Relaxed structures from a DFT study of interstitial Cr in CaF2 (Fm-3m)

They can include metastable forms and reference structures, such as a clean host or a free molecule. Learned potentials proposed many of the starting structures, and made any amorphous part.

A periodic cell (Ca39CrF78, charge +3, atomic moments summing to 2.7 μB), relaxed in r2SCAN with forces of up to 0.12 eV/Å left:
118
Lattice="-8.1575 5.4383 8.1575 -8.1575 -8.1575 5.4383 8.1575 5.4383 8.1575" pbc="T T T"
F -1.425 -1.379 1.4
Ca -2.678 0.039 2.739
F -4.088 1.358 4.048
F -4.086 -4.099 4.146
F -1.316 -1.369 4.092
F -3.966 -1.313 4.144
F -1.343 1.363 4.1
F 1.34 1.363 4.148
Ca 0.006 -0.043 5.448
Ca -2.742 2.71 5.373
Ca -5.361 -5.495 5.531
Ca -2.661 -2.749 5.48
Ca -5.415 0.053 5.458
Ca 2.688 2.715 5.469
F -1.411 4.136 6.664
F -6.787 -6.805 6.848
F -6.735 -4.084 6.798
F -4.046 -4.098 6.842
F -4.078 -1.39 6.784
F -1.337 -1.39 6.807
F -1.415 1.334 6.801
F -6.822 1.369 6.78
F -4.084 1.362 6.779
F -4.058 4.045 6.787
F -6.821 4.088 6.787
F 4.062 4.062 6.804
F -6.741 -1.295 6.89
F 1.317 1.357 6.928
F 1.357 4.136 6.89
Ca -0.139 2.814 7.863
Ca -2.776 -0.067 8.083
Ca -5.485 2.725 8.109
Ca -8.138 -5.447 8.177
Ca -5.397 -2.728 8.207
Ca -8.169 0.06 8.186
Ca -8.163 5.343 8.265
F -9.511 -4.071 9.429
F -1.427 -1.466 9.435
F -4.063 1.35 9.444
F -1.414 4.16 9.438
F -4.098 -4.123 9.536
F -4.069 -1.374 9.516
F -9.524 -1.35 9.45
F -6.795 -1.342 9.511
F -9.56 1.374 9.535
F -6.795 1.374 9.51
F -1.318 1.662 9.547
F -4.184 4.141 9.457
F 3.965 4.136 9.515
F -6.8 -4.077 9.555
F -6.816 4.053 9.556
F 1.057 0.95 9.812
F 1.008 3.41 9.859
Ca -2.999 2.819 10.738
Ca -8.162 -2.665 10.809
Ca -5.436 0.007 10.838
Ca -2.772 -2.826 10.862
Ca 0.007 -0.775 10.892
Ca -10.871 -0.011 10.866
Cr -0.001 2.109 10.866
Ca -8.151 2.701 10.908
Ca -5.471 5.467 10.92
Ca -0.006 5.493 10.873
Ca 3.002 2.812 11.018
F -1.073 0.96 11.92
F -1.002 3.418 11.868
F -12.233 -1.353 12.227
F -9.508 -1.355 12.204
F -6.775 -1.341 12.199
F -4.045 -1.321 12.179
F -9.511 1.341 12.241
F -6.747 1.353 12.228
F -3.96 1.389 12.2
F 1.307 1.654 12.191
F 1.336 6.795 12.2
F -1.424 -1.58 12.325
F -6.739 4.069 12.26
F -3.962 4.129 12.251
F 1.427 4.152 12.279
F -1.4 6.568 12.262
F -4.114 6.818 12.289
Ca -5.34 -2.623 13.482
Ca -10.897 -2.667 13.551
Ca -8.146 -0.033 13.554
Ca -2.701 -0.041 13.602
Ca -5.419 2.689 13.598
Ca -0.011 8.119 13.601
Ca -2.835 5.536 13.709
Ca 0.133 2.825 13.871
F -1.32 1.389 14.828
F -1.377 4.133 14.84
F -6.762 -1.579 14.92
F -4.042 -1.352 14.921
F -9.5 1.3 14.942
F -6.765 1.251 14.919
F -4.046 1.339 14.915
F -12.211 -1.378 14.993
F -9.487 -1.348 14.962
F -1.331 -1.339 14.982
F -6.795 4.03 14.952
F -4.098 4.073 14.969
F -4.155 6.806 15.038
F -1.41 6.806 14.987
F -1.366 9.451 14.965
Ca -8.136 2.582 16.232
Ca -10.874 -0.039 16.334
Ca -5.422 -0.033 16.295
Ca -2.725 2.708 16.285
Ca -5.452 5.356 16.335
Ca -2.741 8.162 16.339
F -4.063 1.338 17.628
F -6.729 3.849 17.614
F -9.513 1.273 17.678
F -6.787 1.277 17.669
F -4.056 4.064 17.675
F -4.2 6.808 17.723
Ca -5.354 2.62 19.027
F -6.707 4.02 20.507

A periodic cell (Ca20CrF40, charge +3, atomic moments summing to 2.7 μB), relaxed in r2SCAN:
61
Lattice="-2.7192 5.4383 8.1575 8.1575 5.4383 2.7192 -8.1575 5.4383 -2.7192" pbc="T T T"
F -6.813 6.778 -1.367
F -4.097 4.09 -1.318
Ca -2.716 8.149 -0.63
Ca -2.735 2.73 -0.012
Ca -5.455 5.447 -0.036
F -3.783 7.066 1.079
F -1.571 9.178 1.086
F 1.375 4.061 1.311
F -1.307 4.028 1.351
F 4.001 4.149 1.362
F -4.093 4.174 1.385
F -6.657 6.841 1.392
F 1.317 6.77 1.355
F 4.041 6.821 1.395
F 1.271 9.528 1.402
F -3.966 9.479 1.644
F -1.399 6.812 1.699
Cr -2.694 8.139 2.215
Ca 0.073 2.677 2.688
Ca 2.684 5.484 2.703
Ca -2.591 5.146 2.806
Ca 0.258 8.09 2.812
Ca -5.677 8.33 2.791
Ca -2.828 11.18 2.823
F -3.748 7.152 3.507
F -1.715 9.183 3.513
F 1.377 4.143 4.042
F -1.259 3.948 4.124
F 6.772 6.708 4.067
F 1.426 6.797 4.141
F 4.04 6.85 4.096
F -9.512 9.539 4.124
F -6.88 9.578 4.147
F -4.126 9.6 4.134
F 1.284 9.581 4.137
F -1.27 12.124 4.121
F -1.349 6.751 4.171
F -4.1 12.397 4.18
Ca -5.47 10.856 5.45
Ca -0.006 5.476 5.495
Ca -2.74 8.174 5.509
Ca 2.7 8.233 5.492
Ca 0.136 10.991 5.54
Ca -2.6 13.592 5.49
F -1.331 9.564 6.589
F -4.122 6.815 6.68
F -6.887 12.202 6.665
F -1.414 6.83 6.816
F 1.363 6.841 6.785
F -4.079 9.506 6.828
F 4.065 9.65 6.842
F -3.971 12.158 6.801
F -1.271 12.254 6.845
F 1.361 9.562 6.858
F 1.484 12.314 6.868
Ca -2.714 5.462 8.116
Ca -0.069 8.162 8.082
Ca -2.645 10.804 8.114
Ca 2.653 10.904 8.203
Ca -0.022 13.637 8.225
F 4.14 9.584 9.395

A periodic cell (Ca20CrF40, charge +2, atomic moments summing to 3.5 μB), relaxed in r2SCAN:
61
Lattice="-2.7192 5.4383 8.1575 8.1575 5.4383 2.7192 -8.1575 5.4383 -2.7192" pbc="T T T"
F -6.759 6.794 -1.405
F -4.071 6.806 -1.357
Ca -2.721 2.733 0
Ca -5.42 5.448 -0.008
Ca -0.019 5.448 0.011
Ca -2.72 8.173 0.001
F -4.067 4.095 1.338
F 1.396 4.111 1.314
F -6.765 6.838 1.333
F -4.039 6.792 1.343
F -4.037 9.552 1.343
F -1.353 4.09 1.419
F -1.368 6.807 1.355
F 1.323 6.791 1.408
F -1.365 9.534 1.356
F 1.323 9.55 1.407
Ca 0.093 2.734 2.518
Ca -5.236 8.175 2.642
Ca -2.725 5.457 2.69
Ca 2.741 5.452 2.71
Ca 8.141 5.454 2.73
Cr -8.154 8.172 2.722
Ca -0.046 8.173 2.704
Ca -2.723 10.885 2.691
F -7.007 9.416 3.874
F 1.395 4.066 4.053
F -4.147 6.798 4.084
F -1.419 6.803 4.068
F 1.37 6.842 4.071
F 4.09 6.81 4.056
F 6.806 6.813 4.135
F -9.547 9.503 4.109
F -4.143 9.543 4.084
F -1.418 9.536 4.071
F 1.369 9.499 4.071
F -4.011 12.238 4.073
F -1.141 3.971 4.29
F -1.146 12.365 4.287
Ca -0.001 5.702 5.441
Ca 2.778 8.175 5.416
Ca 0.003 10.641 5.439
Ca -2.776 8.17 5.463
Ca -5.434 10.894 5.463
Ca -2.915 13.608 5.511
F 1.147 12.376 6.589
F -6.804 9.53 6.742
F -4.091 6.806 6.821
F -1.369 6.844 6.807
F 1.42 6.808 6.808
F -4.091 9.531 6.822
F -1.368 9.502 6.805
F 1.42 9.539 6.808
F 4.151 9.544 6.794
F -4.119 12.229 6.813
F -1.392 12.278 6.826
Ca 0.047 8.173 8.17
Ca 2.725 10.882 8.185
Ca -0.093 13.61 8.364
F 1.368 9.534 9.519
F 4.041 9.548 9.533
F 1.354 12.25 9.458

A periodic cell (Ca20CrF40, charge +4, net moment 2 μB), relaxed in HSE06:
61
Lattice="-2.7192 5.4383 8.1575 8.1575 5.4383 2.7192 -8.1575 5.4383 -2.7192" pbc="T T T"
F -6.739 6.776 -1.302
Ca -5.363 5.397 -0.072
Ca -2.703 2.714 -0.003
Ca -2.702 8.154 -0.003
Ca -0.043 5.397 0.065
Ca -0.043 10.909 0.065
F -4.062 4.079 1.298
F -4.138 6.778 1.331
F 1.333 6.776 1.296
F -4.136 9.529 1.332
F 1.334 9.53 1.296
F -1.368 4.091 1.433
F 1.418 4.092 1.417
F -1.402 6.79 1.356
F -1.401 9.517 1.356
F -7.006 7.018 1.588
F -7.004 9.291 1.586
Ca 0.035 2.715 2.435
Ca 2.795 5.471 2.649
Ca -2.771 5.472 2.657
Cr -8.14 8.153 2.717
Ca -5.14 8.154 2.734
Ca -0.057 8.154 2.658
Ca -2.77 10.836 2.657
F -9.277 9.29 3.847
F -7.012 9.289 3.851
F 1.378 6.778 4.005
F 4.096 6.79 4.019
F 1.378 9.53 4.005
F -4.002 12.215 4.033
F -4.123 6.777 4.118
F -1.413 6.777 4.073
F -4.122 9.531 4.118
F -1.413 9.528 4.074
F 6.791 6.778 4.15
F -1.112 3.85 4.302
F -1.114 12.454 4.3
Ca 0.017 5.77 5.435
Ca 2.793 8.153 5.362
Ca 0.017 10.537 5.435
Ca -2.984 13.592 5.417
Ca -2.761 8.153 5.509
Ca -5.354 10.91 5.495
F -1.118 12.456 6.564
F 1.147 12.454 6.572
F -6.757 9.529 6.719
F 1.446 6.777 6.797
F 1.446 9.529 6.797
F 4.155 9.531 6.752
F -6.723 12.228 6.795
F -3.987 12.216 6.819
F -4.062 6.789 6.853
F -1.345 6.778 6.865
F -4.063 9.517 6.854
F -1.345 9.53 6.865
Ca 0.09 8.153 8.212
Ca 2.803 10.836 8.214
Ca -0.001 13.592 8.436
F 1.4 12.216 9.44
F 1.433 9.517 9.514
F 4.17 9.529 9.538

A periodic cell (Ca20CrF40, charge +3, net moment 3 μB), relaxed in HSE06:
61
Lattice="-2.7192 5.4383 8.1575 8.1575 5.4383 2.7192 -8.1575 5.4383 -2.7192" pbc="T T T"
F -6.782 6.791 -1.231
Ca -5.36 5.379 -0.07
Ca -2.703 2.715 -0.002
Ca -0.016 5.446 0.011
Ca -2.702 8.154 -0.004
F 1.375 9.517 1.225
F -4.067 4.044 1.297
F -1.367 4.117 1.275
F -4.133 6.752 1.325
F -1.377 6.814 1.333
F 1.348 6.774 1.302
F 1.403 4.095 1.411
F 4.129 4.055 1.379
F 4.119 6.752 1.437
F -4.174 9.47 1.381
F -1.403 9.536 1.359
F -6.972 6.962 1.738
Ca -0.055 2.811 2.459
Ca -0.025 8.205 2.642
Ca 2.768 5.423 2.702
Ca -2.737 5.455 2.656
Cr -8.14 8.153 2.717
Ca -2.777 10.835 2.679
Ca 8.112 5.491 2.783
Ca -5.15 8.033 2.823
F -9.308 9.343 3.694
F -6.935 9.064 3.916
F -1.437 4.254 3.985
F 1.369 6.78 3.989
F 1.397 9.532 4.001
F -4.017 12.228 4.04
F 4.087 6.751 4.064
F -1.364 7.011 4.052
F -4.107 9.518 4.112
F -1.365 9.698 4.103
F -3.964 6.762 4.153
F 6.776 6.793 4.151
F -1.187 12.68 4.238
F 0.995 3.915 4.265
Ca -0.094 5.749 5.329
Ca -2.974 13.714 5.327
Ca 2.76 8.098 5.363
Ca -2.728 8.207 5.508
Ca 0.126 10.557 5.541
Ca -5.349 10.91 5.472
F -0.962 12.39 6.608
F -6.743 9.514 6.722
F 3.996 9.545 6.716
F 1.397 6.609 6.766
F 1.397 9.297 6.819
F -4.055 9.556 6.807
F -6.721 12.21 6.793
F -3.95 12.274 6.77
F -4.058 6.826 6.856
F -1.364 6.774 6.87
F -1.336 9.525 6.882
F 1.469 12.054 6.884
Ca 0.058 8.101 8.229
Ca 2.771 10.851 8.215
Ca 0.087 13.498 8.413
F 4.168 9.556 9.546

A periodic cell (Ca20CrF40, charge +2, net moment 4 μB), relaxed in HSE06:
61
Lattice="-2.7192 5.4383 8.1575 8.1575 5.4383 2.7192 -8.1575 5.4383 -2.7192" pbc="T T T"
F -6.748 6.779 -1.404
F -4.054 4.108 -1.313
Ca -2.702 2.719 0.001
Ca -0.019 5.413 0.038
Ca -5.409 5.451 0.013
Ca -2.702 8.157 0
F -6.817 6.738 1.337
F 1.369 6.793 1.288
F -4.094 9.542 1.337
F -1.364 9.496 1.35
F -4.053 4.088 1.36
F -1.339 4.059 1.424
F 1.383 4.082 1.432
F -4.039 6.799 1.372
F -1.358 6.767 1.363
F 1.343 9.534 1.405
F -6.901 9.285 1.582
Ca 0.029 2.618 2.513
Ca -2.716 5.431 2.705
Ca 2.772 5.462 2.682
Ca -0.023 8.111 2.685
Cr -8.14 8.156 2.72
Ca -5.181 8.171 2.734
Ca -2.699 10.87 2.695
F 1.377 6.711 4.044
F 4.098 6.801 4.042
F 6.806 6.767 4.034
F -1.307 12.172 4.038
F -1.372 6.714 4.091
F -4.081 6.784 4.102
F -1.364 9.421 4.066
F 1.381 9.419 4.053
F -4.043 9.532 4.104
F -9.466 9.574 4.103
F -6.818 9.579 4.12
F -4.082 12.22 4.054
F -1.23 3.845 4.283
Ca 0.015 10.645 5.348
Ca 2.768 8.155 5.397
Ca -2.943 13.581 5.424
Ca 0.017 5.668 5.529
Ca -2.735 8.158 5.48
Ca -5.426 10.883 5.463
F -1.221 12.466 6.577
F 1.265 12.468 6.595
F -4.071 6.787 6.798
F -1.348 6.893 6.825
F 1.396 6.892 6.811
F -4.066 9.512 6.835
F 4.115 9.53 6.775
F -1.344 9.601 6.833
F 1.405 9.598 6.786
F -4.03 12.21 6.821
F -6.76 12.255 6.809
Ca -2.716 16.301 8.146
Ca 0.055 8.201 8.193
Ca 2.749 10.883 8.172
Ca 0.004 13.695 8.364
F 1.39 9.546 9.514
F 4.072 9.515 9.505
F 1.372 12.255 9.454

A periodic cell (Ca20CrF40, charge +1, net moment 5 μB), relaxed in HSE06:
61
Lattice="-2.7192 5.4383 8.1575 8.1575 5.4383 2.7192 -8.1575 5.4383 -2.7192" pbc="T T T"
F -6.772 6.788 -1.373
F -4.061 6.794 -1.353
F -4.064 4.082 -1.344
Ca -2.703 2.718 0.001
Ca -5.414 5.445 0.009
Ca -2.703 8.157 0.001
F -1.342 4.082 1.344
F 1.386 4.088 1.345
F -4.056 4.081 1.358
F 4.097 4.081 1.366
F -6.786 6.808 1.373
F -4.045 6.792 1.362
F -1.344 6.794 1.354
F 1.366 6.787 1.374
F 4.094 6.792 1.376
F -4.045 9.521 1.362
F -1.344 9.519 1.354
F 1.366 9.525 1.373
Ca 0.026 2.719 2.555
Ca -2.694 5.429 2.712
Ca 2.744 5.43 2.728
Cr -8.141 8.157 2.72
Ca -5.258 8.157 2.727
Ca -0.005 8.157 2.699
Ca -2.694 10.883 2.711
F -1.328 4.068 4.085
F 1.372 4.069 4.091
F -4.05 6.788 4.089
F -1.354 6.813 4.074
F 1.381 6.813 4.069
F 4.101 6.794 4.077
F 6.816 6.793 4.064
F -9.496 9.505 4.066
F -6.796 9.506 4.071
F -4.05 9.526 4.089
F -1.354 9.501 4.074
F 1.381 9.502 4.069
F -4.074 12.226 4.069
F -1.328 12.246 4.087
Ca 0.016 5.605 5.438
Ca 2.757 8.157 5.417
Ca 0.016 10.708 5.439
Ca -10.868 10.869 5.431
Ca -5.43 10.868 5.447
Ca -2.867 13.595 5.431
Ca -2.725 8.156 5.461
F -4.068 6.794 6.801
F -1.348 6.812 6.808
F 1.387 6.812 6.803
F -4.068 9.519 6.8
F -1.348 9.499 6.808
F 1.387 9.501 6.804
F 4.083 9.526 6.788
F -4.079 12.231 6.796
F -1.339 12.244 6.786
F 1.361 12.245 6.792
Ca -2.711 10.883 8.149
Ca 0.038 8.156 8.179
Ca 2.727 10.884 8.165
Ca 0.007 13.594 8.321
F 4.078 9.521 9.516

A periodic cell (Ca20CrF40, net moment 4 μB), relaxed in HSE06:
61
Lattice="-2.7192 5.4383 8.1575 8.1575 5.4383 2.7192 -8.1575 5.4383 -2.7192" pbc="T T T"
F -6.85 6.772 -1.442
Ca -2.778 2.878 -0.07
F -2.819 5.46 -0.118
Ca -2.783 8.045 -0.06
Ca -5.33 5.455 0.053
F 1.259 9.561 1.235
F 1.317 4.134 1.286
F -6.837 6.809 1.289
F 1.325 6.803 1.286
F -4.141 9.546 1.292
F -1.484 9.517 1.307
F -4.197 4.003 1.4
F -1.322 4.018 1.358
F -4.2 6.912 1.402
F -1.32 6.892 1.367
Ca -2.758 5.458 2.531
Ca -0.017 2.684 2.635
Ca 2.726 5.476 2.644
Ca -0.019 8.226 2.646
Ca 7.856 5.436 2.677
Ca -5.502 8.223 2.688
Ca -2.816 10.895 2.657
F -1.39 4.085 3.971
F 1.34 4.079 3.952
F -4.106 6.824 4.014
F -1.392 6.814 3.992
F 1.336 6.83 3.979
F 4.026 6.818 4.01
F 6.695 6.818 4.017
F -9.548 9.538 4.016
F -1.41 9.54 3.993
F 1.325 9.545 3.999
F -6.909 9.564 3.974
F -4.151 9.55 4.03
F -4.136 12.253 4.028
F -1.408 12.252 3.989
Ca -0.019 5.439 5.138
Cr -8.399 11.056 5.192
Ca -2.733 8.142 5.332
Ca -0.051 10.903 5.324
Ca -2.741 13.647 5.326
Ca 2.662 8.137 5.411
Ca -5.374 10.896 5.544
F -6.996 9.478 6.595
F -6.984 12.374 6.609
F -4.125 6.823 6.724
F 1.299 6.773 6.739
F -4.019 9.438 6.66
F 4.053 9.546 6.735
F -1.4 9.559 6.692
F 1.337 9.567 6.707
F -1.401 12.23 6.697
F 1.324 12.245 6.716
F -4.021 12.356 6.664
Ca -0.051 8.431 8.078
Ca -2.89 10.902 8.099
Ca 2.719 10.915 8.072
Ca -0.073 13.457 8.064
F 4.005 9.524 9.441
F 1.344 12.267 9.444
F 1.348 9.59 9.454

A periodic cell (Ca20CrF40, charge -1, net moment 5 μB), relaxed in HSE06 with forces of up to 0.12 eV/Å left:
61
Lattice="-2.7192 5.4383 8.1575 8.1575 5.4383 2.7192 -8.1575 5.4383 -2.7192" pbc="T T T"
F -3.416 5.712 -0.674
Ca -2.733 8.044 -0.197
Ca -2.954 2.998 -0.117
Ca -5.49 5.542 0.237
F 0.736 8.995 0.307
F 1.257 3.832 1.313
F -1.444 4.188 1.287
F 1.373 6.545 1.261
F -1.348 6.885 1.333
F -1.702 9.549 1.256
F -6.805 7.014 1.38
F -4.159 7.048 1.401
F -4.264 9.692 1.447
F -4.126 4.185 1.489
F 3.975 4.202 1.468
F 2.958 9.132 1.742
F 0.475 10.978 2.151
Ca 0.044 8.452 2.453
Ca -2.777 5.601 2.643
Ca -0.135 2.736 2.698
Ca -2.774 10.984 2.651
Ca 2.702 5.528 2.771
Ca 7.759 5.532 2.794
Ca -5.529 8.359 2.81
F -8.756 9.239 3.583
F 1.222 7.001 3.796
F -1.447 4.207 3.897
F 1.267 4.167 3.998
F -4.153 6.915 4.042
F 3.99 6.951 4.017
F 6.584 7.029 3.988
F -1.372 9.591 3.969
F -4.003 9.652 4.042
F -1.35 12.323 4.049
F -3.88 12.415 4.038
F -1.483 6.939 4.058
F 1.38 9.539 4.134
F -6.49 9.257 4.899
Ca -0.03 5.616 5.065
Ca -2.798 8.254 5.346
Cr -8.381 10.689 5.308
Ca -0.017 10.898 5.278
Ca -5.235 11.087 5.382
Ca 2.731 8.167 5.489
Ca -2.608 13.715 5.451
F 1.88 6.109 6.104
F -4.059 6.885 6.706
F -1.391 9.426 6.702
F -4.103 9.542 6.729
F 1.317 9.573 6.706
F -1.343 12.055 6.693
F 1.368 12.156 6.693
F 4.081 9.637 6.796
F -3.837 12.321 6.786
Ca 0.048 8.405 8.097
Ca -2.779 10.837 8.123
Ca 2.728 10.89 8.106
Ca -0.042 13.237 8.078
F 2.118 7.692 8.367
F 4.091 9.595 9.432
F 1.439 12.225 9.479

A periodic cell (Ca20CrF40, charge -2, net moment 4 μB), relaxed in HSE06 with forces of up to 0.13 eV/Å left:
61
Lattice="-2.7192 5.4383 8.1575 8.1575 5.4383 2.7192 -8.1575 5.4383 -2.7192" pbc="T T T"
F -3.335 5.653 -0.628
Ca -2.784 8.018 -0.229
Ca -2.964 3.024 -0.128
Ca -5.514 5.585 0.203
F 0.75 9.041 0.267
F -1.736 9.526 1.223
F 1.254 4.032 1.317
F -1.439 4.178 1.265
F 1.337 6.654 1.282
F -1.366 6.885 1.282
F -6.821 6.981 1.443
F -4.157 7.042 1.435
F -4.137 4.173 1.496
F 4.007 4.224 1.466
F -4.282 9.708 1.455
F 2.958 9.155 1.742
F 0.335 10.844 2.248
Ca 0.031 8.455 2.449
Ca -2.78 5.586 2.614
Ca -0.048 2.702 2.668
Ca -2.751 10.973 2.652
Ca 2.68 5.532 2.756
Ca 7.767 5.549 2.801
Ca -5.532 8.367 2.827
F -8.688 9.171 3.519
F 1.229 7.001 3.817
F -1.44 4.2 3.861
F -1.457 6.95 3.939
F 1.271 4.147 3.991
F 3.992 6.951 4.013
F 6.592 7.034 4.001
F -3.981 9.629 4.047
F -1.386 9.574 4.004
F -1.334 12.334 4.047
F -3.863 12.403 4.028
F -4.139 6.896 4.066
F 1.391 9.525 4.16
F -6.459 9.243 4.93
Ca -0.052 5.612 5.051
Cr -8.407 10.775 5.294
Ca -0.016 10.879 5.291
Ca -2.756 8.197 5.375
Ca -5.224 11.075 5.381
Ca -2.587 13.733 5.438
Ca 2.713 8.148 5.506
F 1.916 6.028 6.076
F -4.135 6.904 6.744
F -1.399 9.438 6.729
F -4.069 9.538 6.714
F 1.301 9.569 6.727
F -1.337 12.058 6.705
F 1.372 12.154 6.725
F 4.078 9.629 6.797
F -3.832 12.339 6.757
Ca -2.784 10.866 8.118
Ca 2.717 10.884 8.115
Ca -0.042 13.28 8.073
Ca 0.013 8.386 8.169
F 2.145 7.697 8.305
F 4.092 9.603 9.428
F 1.398 12.232 9.482

A periodic cell (Ca20CrF40, charge -3, net moment 3 μB), relaxed in HSE06 with forces of up to 0.12 eV/Å left:
61
Lattice="-2.7192 5.4383 8.1575 8.1575 5.4383 2.7192 -8.1575 5.4383 -2.7192" pbc="T T T"
F -6.842 7.027 -1.254
Ca -2.516 8.544 -0.229
Ca -2.728 2.747 -0.135
Ca -5.434 5.614 -0.047
Ca 0.035 5.583 0.035
Ca 0.026 0.166 0.177
F -4.057 4.194 1.131
F -1.38 4.183 1.079
F -4.053 6.99 1.231
F -1.351 7.046 1.21
F 3.887 7.035 1.312
F -3.988 9.665 1.291
F 1.27 4.225 1.402
F 3.809 4.18 1.352
F 1.326 6.95 1.351
F -6.771 6.971 1.363
F -1.297 9.653 1.543
F 1.351 9.619 1.588
F 5.975 5.428 2.157
Ca -2.651 5.574 2.324
Ca -2.702 11.05 2.598
Ca 2.678 5.613 2.735
Ca -5.323 8.24 2.696
F -8.826 8.981 2.731
Ca 0.01 8.203 2.767
Ca -0.168 3.086 2.899
F -0.557 5.39 3.26
F -2.638 3.569 3.407
F -4.599 5.343 3.536
F -6.569 9.644 4.02
F -3.988 9.699 3.957
F -1.319 12.198 4.042
F -4.084 12.258 4.023
F 1.585 4.199 4.098
F 1.457 7.04 4.121
F 4.088 6.972 4.055
F 6.824 7.045 4.113
F -1.202 9.631 4.125
F 1.478 9.704 4.176
F -8.664 10.854 4.921
Cr -2.981 5.904 5.15
Ca 0.196 5.603 5.444
Ca -2.696 8.619 5.409
Ca -5.497 11.035 5.41
Ca 0.095 11.039 5.405
Ca -2.694 13.456 5.43
Ca 2.933 8.52 5.596
F -4.162 9.637 6.707
F -6.824 9.67 6.708
F 1.442 7.05 6.767
F 1.189 9.646 6.818
F -4.072 12.192 6.775
F -1.31 12.193 6.809
F -6.773 12.407 6.77
F 1.324 12.453 6.771
F -1.382 9.617 6.889
F -2.657 14.423 7.463
Ca -0.186 13.98 7.959
Ca -0.072 8.18 8.159
Ca 2.349 11.019 8.216
F 3.441 9.022 8.277

A periodic cell (Ca20CrF40, charge -4, net moment 4 μB), relaxed in HSE06:
61
Lattice="-2.7192 5.4383 8.1575 8.1575 5.4383 2.7192 -8.1575 5.4383 -2.7192" pbc="T T T"
F -6.846 6.997 -1.261
Ca -2.7 2.729 -0.159
Ca -2.542 8.525 -0.211
Ca -5.454 5.593 -0.057
Ca 0.035 5.602 0.047
Ca -0.002 0.127 0.137
F -4.069 4.154 1.091
F -1.381 4.176 1.059
F -4.067 6.971 1.178
F -1.367 7.023 1.183
F -3.981 9.651 1.312
F 1.262 4.202 1.4
F 3.793 4.175 1.356
F 1.323 6.93 1.383
F -6.757 6.98 1.364
F -1.312 9.639 1.562
F 1.348 9.584 1.608
F 5.904 5.412 2.227
Ca -2.679 5.559 2.318
Ca -2.685 11.079 2.604
Ca 2.695 5.606 2.722
Ca -5.255 8.231 2.726
F -8.781 8.954 2.749
Ca -0.072 8.171 2.805
Ca -0.166 3.083 2.901
F -0.52 5.345 3.231
F -2.579 3.562 3.378
F -4.67 5.215 3.451
F 4.095 6.959 4.035
F -6.55 9.635 4.023
F -4.003 9.816 3.977
F -4.091 12.331 4
F 1.615 4.193 4.1
F 1.477 7.036 4.119
F 6.835 7.046 4.125
F -1.196 9.746 4.123
F -1.322 12.249 4.066
F 1.461 9.711 4.185
F -8.679 10.808 4.911
Cr -2.807 6.093 5.132
Ca 0.207 5.586 5.433
Ca -2.689 8.723 5.405
Ca -5.501 11.066 5.398
Ca 0.117 11.085 5.427
Ca -2.71 13.565 5.449
Ca 2.884 8.508 5.554
F -6.835 9.665 6.685
F -4.205 9.662 6.707
F 1.418 7.043 6.757
F 1.167 9.642 6.833
F -4.05 12.174 6.754
F -1.289 12.224 6.826
F -6.794 12.397 6.752
F 1.371 12.452 6.786
F -1.377 9.683 6.905
F -2.68 14.323 7.563
Ca -0.179 13.967 7.977
Ca -0.102 8.19 8.149
Ca 2.458 10.986 8.211
F 3.332 8.912 8.333
F 1.187 12.463 9.443

A periodic cell (Ca20CrF40, charge -3, net moment 5 μB), relaxed in HSE06 with forces of up to 0.19 eV/Å left:
61
Lattice="-2.7192 5.4383 8.1575 8.1575 5.4383 2.7192 -8.1575 5.4383 -2.7192" pbc="T T T"
Ca -8.158 5.533 -2.56
F -6.853 7.023 -1.324
Ca -2.526 8.524 -0.217
Ca -2.757 2.745 -0.148
Ca -5.456 5.616 -0.07
Ca 0.049 5.607 0.065
F -4.079 4.174 1.102
F -1.371 4.171 1.064
F -4.071 6.987 1.218
F -1.36 7.038 1.221
F -6.773 6.998 1.32
F -3.992 9.658 1.297
F -1.318 1.619 1.355
F 1.266 4.233 1.441
F 3.811 4.182 1.36
F 1.331 6.953 1.378
F -1.31 9.637 1.568
F 1.34 9.611 1.592
F 5.928 5.417 2.215
Ca -2.68 5.538 2.263
Ca -2.695 11.081 2.582
Ca 2.698 5.617 2.731
Ca -5.318 8.257 2.682
Ca -0.005 8.198 2.799
F -8.802 8.956 2.759
Ca -0.181 3.097 2.901
F -0.605 5.385 3.295
F -2.625 3.566 3.394
F -4.6 5.307 3.515
F -3.991 9.734 3.944
F 4.088 6.979 4.049
F -6.556 9.642 4.029
F -1.319 12.233 4.034
F -4.081 12.274 4.014
F 1.581 4.213 4.101
F 1.475 7.041 4.13
F -1.189 9.702 4.133
F 1.482 9.717 4.179
F -8.693 10.833 4.899
Cr -2.839 6.035 5.076
Ca -2.688 8.702 5.396
Ca -5.496 11.049 5.412
Ca 0.13 11.086 5.397
Ca -2.706 13.502 5.446
Ca 0.226 5.593 5.454
Ca 2.912 8.519 5.598
F -4.197 9.609 6.711
F -6.845 9.672 6.692
F 1.442 7.054 6.779
F 1.177 9.666 6.82
F -4.053 12.151 6.774
F -1.287 12.169 6.81
F -6.77 12.401 6.782
F 1.377 12.462 6.762
F -1.415 9.575 6.96
F -2.681 14.314 7.545
Ca -0.181 13.964 7.959
Ca -0.034 8.202 8.173
Ca 2.432 11 8.224
F 3.357 8.925 8.295
F 1.176 12.47 9.44
